{"compound": "Nb2CAs MAX phase", "system": "under biaxial strain of +2.4% in the (0001) plane", "method": "PET-OMat-S (machine-learned potential)", "strain energy [meV per atom]": 16.92, "⟨σ_∥⟩ (tension positive) [GPa]": 7.142}
{"compound": "AlB5N6", "space_group": "P-6m2", "method": "PBE+D3(BJ)", "electron effective mass m* [m₀]": 0.70}
{"compound": "PbHgS2", "space_group": "R3m", "method": "PW91", "calculated smallest direct gap [eV]": 0.974}
{"compound": "ordered Mg0.75Zn0.25S0.5Se0.5", "space_group": "I4/mmm", "system": "under uniaxial strain of +2.25% in the [100] direction, other dimensions fixed", "method": "r2SCAN", "electron effective mass m* [m₀]": 0.27}
{"compound": "FePd6In", "space_group": "P4/mmm", "system": "using the FePd6Au cell parameters", "method": "LDA", "net spin moment [μB/atom]": 0.52}
{"compound": "ordered Sn0.25Si0.75C", "space_group": "P-43m", "system": "under 8 GPa", "method": "PBEsol", "remark": "without LO-TO splitting", "highest Γ-point phonon frequency [cm⁻¹]": 814}
{"compound": "ordered Hf0.5Zr0.5MoN2", "space_group": "C2", "method": "PBEsol", "ΔE_f [eV atom⁻¹]": -1.19}
{"compound": "MoPtS4", "space_group": "P-6m2", "system": "+0.8% [11-20] uniaxial strain", "method": "PBE+D3(BJ)", "lattice parameter c [Å]": 11.73, "ρ_calc [g cm⁻³]": 6.469, "average distance from each atom to its closest neighbor [Å]": 2.417, "distance from sulfur to the closest atom in its first coordination shell [Å]": 2.414, "distance from S to its farthest first-shell neighbor [Å]": 2.428, "strain averaged over the two transverse directions [%]": -0.230}
{"compound": "Ni3Pd3Sb2", "space_group": "I-4m2", "method": "MACE-MPA-0 (machine-learned potential)", "ΔE_f [eV atom⁻¹]": -0.24}
{"compound": "NiAsTe", "space_group": "Immm", "method": "PBE", "electronic density of states near the Fermi level (within about 0.2 eV) [states/eV per atom]": 0.596}
{"compound": "ScMn5Sn2C2", "space_group": "I4/mmm", "system": "-1.5% biaxial strain in the (110) plane", "method": "PBE", "calculated band gap E_g [eV]": 0.00}
{"compound": "HfGeSi2Se8", "space_group": "P3m1", "method": "MACE-MPA-0 (machine-learned potential)", "ΔE_f [eV atom⁻¹]": -0.13}
{"compound": "Zn3InGaO6", "space_group": "R3m", "method": "PW91", "electron effective mass m* [m₀]": 0.17, "measured": "Zn3InGaO6 (R-3m): electron mass 0.2 m_e (Seebeck coefficient against carrier density)"}
{"compound": "hcp Pb", "space_group": "P63/mmc", "method": "PBEsol", "average volume per atom [Å3/atom]": 29.9, "measured": "volume 29.31 Å³/atom (diffraction)"}
{"compound": "ordered CuS0.5Se0.5", "space_group": "P3m1", "method": "PBE", "average volume per atom [Å3/atom]": 18.7}
{"compound": "ScInO3", "space_group": "Cm", "method": "PBE", "average volume per atom [Å3/atom]": 13.1}
{"compound": "Sr3ZrTi2O9", "space_group": "P-3m1", "method": "PET-OMAD-S (machine-learned potential)", "average volume per atom [Å3/atom]": 12.5}
{"compound": "ScRh3B", "space_group": "Pm-3m", "method": "PBE", "ΔE_f [eV atom⁻¹]": -0.75}
{"compound": "trigonal BaSi2", "system": "+4.5% shear deformation between [11-20] and [0001]", "method": "WC", "remark": "doubtful", "mean carrier speed at the Fermi energy [10⁵ m/s]": 5.712}
{"compound": "ScAlO3", "space_group": "R3c", "method": "vdW-DF-C09", "orientationally averaged effective hole mass (harmonic average) [m₀]": 1.078}
{"compound": "GeSe", "system": "isolated sheet, biaxially strained in plane by -1.5%", "method": "PBEsol", "lowest zone-center optical phonon frequency (negative if imaginary) [cm⁻¹]": 70.20}
{"compound": "ordered K0.5Na1.5Ga3", "space_group": "I4mm", "system": "under 3 GPa", "method": "PET-OMat-S (machine-learned potential)", "average volume per atom [Å3/atom]": 23.2}
{"compound": "NiFe", "space_group": "P2/m", "system": "+1.5% shear strain between [100] and [010]", "method": "MACE-MPA-0 (machine-learned potential)", "strain energy [meV per atom]": 0.689, "shear stress σ_s [GPa]": 1.289}
{"compound": "ScNbO4", "space_group": "Cmmm", "method": "r2SCAN", "electron effective mass m* [m₀]": 0.87}